DFT results

[BEEF-vdW] Y6AlSn [P4/mmm]: cell volume per atom = 27.7 Å3/atom
[PET-OMat-S (machine-learned potential)] tetragonal TiCo2Sn [I4/mmm]: cell volume per atom = 14.1 Å3/atom; vs observed: TiCo2Sn (Fm-3m): volume 14.02 Å³/atom (diffraction)
[PBE0] rhombohedral BaSrLaRuO6 [R3] (remark: not the ground state): cell volume per atom = 15.1 Å3/atom
[PET-OMat-S (machine-learned potential)] beta-FeB [Pnma]: cell volume per atom = 8.0 Å3/atom; vs observed: volume 8.23 Å³/atom (300 K, diffraction)
[MS-PBEl] tetragonal Cr4Ir3Rh [I4/mmm]: cell volume per atom = 12.7 Å3/atom
[PET-OMat-S (machine-learned potential)] hexagonal CuS (copper(II) sulfide) [P6_3mc], (0001) plane strained biaxially by +2.4%: cell volume per atom = 18.0 Å3/atom; vs observed: unstrained CuS (P63/mmc): volume 16.96 Å³/atom (295 K, diffraction)
[r2SCAN+D3(BJ)] monoclinic RhCuTe4 [P2/m], +1.6% [100] uniaxial strain: cell volume per atom = 25.0 Å3/atom
[r2SCAN meta-GGA] Cd4STe3 [Cm]: cell volume per atom = 32.5 Å3/atom